ordered HgS0.5Se0.25Te0.25 in I-42m, neutral S-site vacancy, 32 atoms per supercell, pure elements as reference by HSE (remark: doubtful: it includes the strain energy of another functional's geometry) -> formation energy 0.91 eV
Pd6CuGa in P4/mmm, neutral C interstitial, 32 atoms per supercell, pure elements as reference by PET-OMat-S (machine-learned potential) -> formation energy 1.56 eV
Mo3S3SeTe2 in Cm, nanosheet, N = 2 layers by vdW-DF3-opt1 (remark: doubtful) -> electron affinity (EA) 3.70 eV
NaLaC2O6 in Pmc21, Ba atom occupying a La lattice site, 1 of 4 replaced by TASK -> total magnetization of the cell 1 Bohr magnetons, highest spin magnetic moment among all atomic sites 0.143 Bohr magnetons
L12 Pt3Ag in Pm-3m, Au atom occupying a Pt lattice site, 1 of 24 replaced by BEEF-vdW (remark: doubtful: it includes the strain energy of another functional's geometry) -> energy of substitution 0.18 eV
(110)-oriented Ti4VGa5 surface in P4/mmm, thickness t = 7.7 Å by HSE -> electronic density of states near the Fermi level (within about 0.2 eV) 0.675 states/eV per atom
In2TeS in Pmn21, neutral S-on-In antisite (next to 1 In, 1 S and 2 Te), 32-atom cell, from the pure elements by r²SCAN (remark: doubtful: it includes the strain energy of another functional's geometry) -> formation energy 2.19 eV
Ba3Mn2CoO9 in R3m, neutral O-site vacancy (site 2 of 3), supercell of 30 atoms by r²SCAN -> total magnetization of the cell 1.999 Bohr magnetons, highest spin magnetic moment among all atomic sites 2.558 Bohr magnetons
TaNbIrAl3 in P63mc by r²SCAN -> average volume per atom 15.3 Å^3/atom
Mg3Ir2RhIn3 in P-62m, (10-10) surface, 6.6 Å film by HISS -> electronic density of states near the Fermi level (within about 0.2 eV) 0.313 states/eV per atom
RbAu3Si in R3m by r²SCAN -> K_0 66 GPa
orthorhombic Sb2Se3 in Pnma, sheet, 1 layer by r2SCAN+rVV10 -> ionization energy 5.39 eV [experiment: Sb2Se3 (orthorhombic, Pbnm setting, Pnma): ionisation energy 5.13 eV ((100) face, XPS valence band edge and secondary electron cut-off)]
Cs2RbK2CuSb2 in R-3m, neutral Rb-site vacancy, 32 atoms per supercell, pure elements as reference by PET-OMat-S (machine-learned potential) -> formation energy 0.32 eV
chalcopyrite-type ZnSiP2, Ni atom occupying a Zn lattice site, 1 of 8 replaced by PBEsol+SOC (remark: doubtful: the moment doesn't fit the electron count, so bands are partly filled on this k-mesh) -> total magnetization of the cell 1.33 Bohr magnetons, highest spin magnetic moment among all atomic sites 0.582 Bohr magnetons, max. abs. orbital moment on a single atom 0.072 Bohr magnetons
(100)-oriented NiSi surface in Pmmn, thickness t = 4.4 Å by GGA-PBEsol -> electronic density of states near the Fermi level (within about 0.2 eV) 0.332 states/eV per atom
(001)-oriented Ti3Nb2C4 surface in C2/m, thickness t = 19.6 Å by HSE -> vacuum work function 3.36 eV
PdInPb in Ima2 by LAK -> calculated energy band gap 0.00 eV
(100)-oriented RbNbAsO5Cl surface in P4/nmm, thickness t = 6.7 Å by HSE03 -> electron affinity (EA) 2.96 eV
A15 Ti3Ir, Ta atom occupying a Ti lattice site, 1 of 24 replaced by GGA-PBEsol -> energy of substitution 0.08 eV
K2Pt in Fm-3m by GW (G0W0@r2SCAN) -> calculated energy band gap 2.10 eV
ordered Cd0.25Hg0.5Zn0.25Te in P-4m2, neutral Cd-site vacancy, supercell of 32 atoms by r²SCAN -> average outward displacement of the defect's nearest neighbors -0.269 angstrom, maximum atomic displacement in the host lattice 0.270 angstrom
V4AuAlC2 in P-6m2 by r²SCAN -> electronic density of states near the Fermi level (within about 0.2 eV) 0.496 states/eV per atom
SnGeS3 in P21/c, nanosheet, 1L nanosheet by r2SCAN+rVV10 -> electron affinity (EA) 3.63 eV
R-Nb2O5 in C2/m, (010) surface, 9.6 Å film by HSE -> electron affinity (EA) 3.66 eV [experiment: Nb2O5 (phase not stated): electron affinity 4.25 eV (from conduction band minimum versus vacuum)]